First-principles data

Q: What does HSE06, with r2SCAN's spin-orbit correction give for In2HfS3 (space group P21/m)?
A: The theoretical band gap in the photodiode is 0.40 eV.

Q: What does r²SCAN give for LiAu3Sn4 (space group P63mc)?
A: The net moment is 0.00 μB per atom.

Q: What does r²SCAN give for the double perovskite LiLa2NbO6 (011) surface?
A: The ionization potential is 5.39 eV.

Q: What does r2SCAN+D4 give for ZrS3 (space group P21/m)?
A: The lattice thermal conductivity along a at 300 K by the Boltzmann equation in r2SCAN is 11.38 W/(m K), the lattice thermal conductivity along b at 300 K by the Boltzmann equation in r2SCAN is 23.38 W/(m K), the lattice thermal conductivity along c at 300 K by the Boltzmann equation in r2SCAN is 1.59 W/(m K), the share of the heat-carrying phonons' scattering that is by four-phonon collisions at 300 K by the Boltzmann equation in r2SCAN is 10.0 %, the free path beyond which half of the heat is carried at 300 K by the Boltzmann equation in r2SCAN is 67.6 nm and the mean lattice thermal conductivity with one isotope of each element at 300 K by the Boltzmann equation in r2SCAN is 12.26 W/(m K).

Q: What does r²SCAN give for the LaPt2Si2 (113) surface (space group P4/nmm)?
A: The surface energy is 1.37 J/m².

Q: What does r2SCAN+U give for SrBiMnFeO6 (space group R3)?
A: The bulk modulus is 155 GPa.

Task: estimate the r²SCAN result for thorutite (ThTi2O6).
Answer: lattice thermal conductivity along a at 300 K by the Boltzmann equation in r2SCAN 2.91 W/(m K), lattice thermal conductivity along b at 300 K by the Boltzmann equation in r2SCAN 4.80 W/(m K), lattice thermal conductivity along c at 300 K by the Boltzmann equation in r2SCAN 2.63 W/(m K), free path beyond which half of the heat is carried at 300 K by the Boltzmann equation in r2SCAN 14.2 nm, mean lattice thermal conductivity with one isotope of each element at 300 K by the Boltzmann equation in r2SCAN 3.64 W/(m K) and share of the heat-carrying phonons' scattering that is by four-phonon collisions at 300 K by the Boltzmann equation in r2SCAN 14.9 %

Task: estimate the Boltzmann equation in PET-OMat, on a structure that the potential relaxed and DFT didn't result for Gd3InO6 (space group Ia-3) (temperature: 300).
Answer: mean width of the phonons, as a share of their frequency, at 300 K by the Boltzmann equation in a learned potential 2.88 %, share of the lattice thermal conductivity that is tunnelling between modes at 300 K by the Boltzmann equation in a learned potential 11.70 %, share of the heat-carrying phonons' scattering that is by four-phonon collisions at 300 K by the Boltzmann equation in a learned potential 3.3 % and free path beyond which half of the heat is carried at 300 K by the Boltzmann equation in a learned potential 73.0 nm

Q: What does r²SCAN give for gamma-Nb4N3 (space group I4/mmm)?
A: The resistivity at 300 K of a square wire 8 nm wide in r2SCAN, with any correction for spin-orbit coupling is 45.6 μΩ cm, the Drude lifetime of the electrons at 300 K in r2SCAN, with any correction for spin-orbit coupling is 4.5 fs, the phonon-limited resistivity at 77 K by Ziman's formula in r2SCAN, with any correction for spin-orbit coupling is 5.20 μΩ cm, the plasma energy in r2SCAN, with any correction for spin-orbit coupling is 5.51 eV, the rise of the phonon-limited resistivity with temperature at 300 K is 0.383 % per K and the ratio of the highest to the lowest resistivity by direction in r2SCAN, with any correction for spin-orbit coupling is 1.29.

Q: What does HSE06 give for tetragonal BaO2 (space group I4/mmm)?
A: The strongest Raman line above 50 cm⁻¹ in HSE06 is 960 cm⁻¹, the scattering efficiency of the strongest Raman line above 50 cm⁻¹ in HSE06 is 128.4 10⁻⁹ per cm and steradian, the scattering efficiency of all the Raman lines above 50 cm⁻¹, longitudinal ones aside, in HSE06 is 131.7 10⁻⁹ per cm and steradian, the share of the strongest Raman line in the spectrum's area, in HSE06 is 98 % and the highest vibration at Γ, without the longitudinal shift, in HSE06 is 960 cm⁻¹.
Measurements on it find a highest zone-centre phonon of 843 cm⁻¹ (powder, Raman).

Q: What does r²SCAN give for Mn8Ir (space group I4/mmm)?
A: The bulk modulus is 89 GPa.

Q: What does Boltzmann equation in r2SCAN+rVV10 give for ZrTeSe (space group P21/m) (temperature: 300) (remark: without scattering by electrons)?
A: The mean lattice thermal conductivity in r2SCAN at 300 K is 5.55 W/(m K), the lattice thermal conductivity in its worst direction at 300 K by the Boltzmann equation in r2SCAN is 1.27 W/(m K) and the ratio of the best direction's lattice thermal conductivity to the worst's at 300 K by the Boltzmann equation in r2SCAN is 6.67.

Task: estimate the r²SCAN result for the (103) surface of CoNiGa2 (space group P4/mmm).
Answer: surface energy 1.63 J/m²

Q: What does HSE06 give for Ca3Ga2O6 (space group R-3m)?
A: The theoretical least direct gap is 4.19 eV.

Task: estimate the an optimally tuned hybrid with spin-orbit coupling result for cuprite (Cu2O).
Answer: theoretical band gap 2.08 eV
In the lab, Cu2O (Pn-3m) shows a band gap of 2.17 eV (cuprite, single crystal, 1.2 K, optical absorption).

Task: estimate the Boltzmann equation in PBEsol result for BaZnCl4 (space group Pbcn) (temperature: 300).
Answer: mean lattice thermal conductivity at 300 K by the Boltzmann equation in PBEsol 0.69 W/(m K), lattice thermal conductivity in its worst direction at 300 K by the Boltzmann equation in PBEsol 0.56 W/(m K), ratio of the best direction's lattice thermal conductivity to the worst's at 300 K by the Boltzmann equation in PBEsol 1.53, mean width of the phonons, as a share of their frequency, at 300 K by the Boltzmann equation in PBEsol 5.70 % and share of the lattice thermal conductivity that is tunnelling between modes at 300 K by the Boltzmann equation in PBEsol 28.00 %

Task: estimate the r²SCAN result for MnGa2S4 (space group I-4).
Answer: volume 21.9 Å³ per atom
Experiment gives MnGa2S4 (C2/c) a volume of 20.77 Å³/atom (diffraction).

Q: What does HSE06 give for Ra3Sc4O9 (space group R-3m)?
A: The theoretical least direct gap is 5.21 eV.

Task: estimate the Boltzmann equation in r2SCAN, with Cd's mass set to 24.3 result for Cd2Si2AsP3 (space group C2) (temperature: 300, mass of: Cd, mass: 24.3).
Answer: mean lattice thermal conductivity at 300 K by the Boltzmann equation in r2SCAN, with one element's mass changed 17.70 W/(m K), lattice thermal conductivity in its best direction at 300 K by the Boltzmann equation in r2SCAN, with one element's mass changed 19.21 W/(m K), lattice thermal conductivity in its worst direction at 300 K by the Boltzmann equation in r2SCAN, with one element's mass changed 16.76 W/(m K), ratio of the best direction's lattice thermal conductivity to the worst's at 300 K by the Boltzmann equation in r2SCAN, with one element's mass changed 1.15, mean lattice thermal conductivity with one isotope of each element at 300 K by the Boltzmann equation in r2SCAN, with one element's mass changed 17.82 W/(m K) and mean width of the phonons, as a share of their frequency, at 300 K by the Boltzmann equation in r2SCAN, with one element's mass changed 0.75 %

Task: estimate the r²SCAN result for urea phase I (CH4ON2).
Answer: energy of formation -0.55 eV per atom
Experiment gives CH4ON2 (P-421m) a formation enthalpy of -333.4 kJ/mol (298.15 K, oxygen-bomb combustion calorimetry).

Task: estimate the r²SCAN result for Ti2Ni3Si (space group P63/mmc).
Answer: net moment 0.27 μB per atom

Q: What does r²SCAN give for the Ta6Cu8Be15 (100) surface (space group Fm-3m)?
A: The surface energy is 2.76 J/m².

Q: What does r2SCAN+U give for ZrV2O6 (space group Cm)?
A: The largest longitudinal piezoelectric strain coefficient is 12.0 pC/N, the largest longitudinal piezoelectric stress coefficient is 1.87 C/m², the largest transverse coefficient e31,f of a clamped film is 1.80 C/m², the hydrostatic piezoelectric coefficient is 4.8 pC/N and the largest piezoelectric shear coefficient is 20.2 pC/N.

Task: estimate the isotropic Eliashberg theory in r2SCAN result for Sc3Cu4Ge4 (space group Immm).
Answer: superconducting temperature by isotropic Eliashberg theory 0.0 K